Computed values

Task: estimate the DFT-r2SCAN result for Hf3B2N (P-3m1, #164) (uniaxial strain ε = -1.2% along [0001]).
Answer: near-Fermi-level density of states (DOS, window half-width ≈ 0.2 eV) 0.240 states/eV per atom, strain energy per atom 1.681 meV/atom and uniaxial tensile stress (negative in compression) -3.535 GPa

Task: estimate the B1WC result for Li3N (P6/mmm, #191).
Answer: calculated bandgap 2.07 eV
Measurements on Li3N (P6/mmm) find a band gap of 2.2 eV (300 K).

Q: What does DFT-PBEsol give for Ti4RuFe3 (I4/mmm, #139) (pressure: 8 GPa) (remark: doubtful: the average over energy may be far from the value at the Fermi level itself, and can even change the other way)?
A: The near-Fermi-level density of states (DOS, window half-width ≈ 0.4 eV) is 0.443 states/eV per atom.

Task: estimate the DFT-r2SCAN result for BaP (P-6m2, #187).
Answer: ΔE_f -1.16 eV/atom

Task: estimate the TPSS result for KHfTe2 (R3m).
Answer: calculated bandgap 0.00 eV

Task: estimate the DFT-PBEsol result for InAlP2 (P-4m2, #115) (under uniaxial strain of +3% in the [001] direction, other dimensions fixed).
Answer: calculated bandgap 1.44 eV
In the lab, Al0.5In0.5P (alloy, F-43m) shows a smallest direct gap of 2.69 eV (film, 5 K).

Task: estimate the GW (G0W0@HSE06) result for SiC (P3m1, #156).
Answer: calculated bandgap 2.06 eV
As measured, SiC (phase not stated) has a band gap of 2.3 eV (298 K, one of two polymorphs).

Q: What does DFT-PBEsol give for B3AlAs4 (Amm2, #38) (remark: without LO-TO splitting)?
A: The highest-frequency Γ mode without LO–TO splitting is 664 cm-1.

Task: estimate the DFT-r2SCAN result for NaCa3Ta4N8 (R-3m) (+0.75% uniaxial strain along [11-20]).
Answer: near-Fermi-level density of states (DOS, window half-width ≈ 0.4 eV) 0.295 states/eV per atom, strain energy per atom 0.769 meV/atom and uniaxial tensile stress (negative in compression) 2.900 GPa

Task: estimate the DFT-HSE06 result for CrCo2B4 (Immm, #71).
Answer: ΔE_f -0.10 eV/atom

Task: estimate the HISS result for TaPt3 (Fm-3m, #225).
Answer: calculated bandgap 0.00 eV

Task: estimate the DFT-r2SCAN result for Bi2OS2 (P4/nmm).
Answer: electron band mass 0.21 mₑ

Q: What does HSE12 give for SrCaIrAuIn4 (P1)?
A: The near-Fermi-level density of states (DOS, window half-width ≈ 0.4 eV) is 0.356 states/eV per atom.

Q: What does LDA (VWN) give for Nb2TiWC4 (P3m1)?
A: The calculated bandgap is 0.00 eV.

Task: estimate the DFT-PBEsol result for Tl2BaCd2Se4 (C2/m, #12).
Answer: theoretical density 6.599 g/cc, avg. NN distance r_NN 2.826 Å, a-axis length 16.86 Å, b lattice parameter 4.323 Å, unit cell dimension c 7.986 Å and lattice angle β of the conventional cell 110.1 deg

Q: What does HSE03 give for C10H6N4O4 (Fmmm)?
A: The calculated bandgap is 2.77 eV.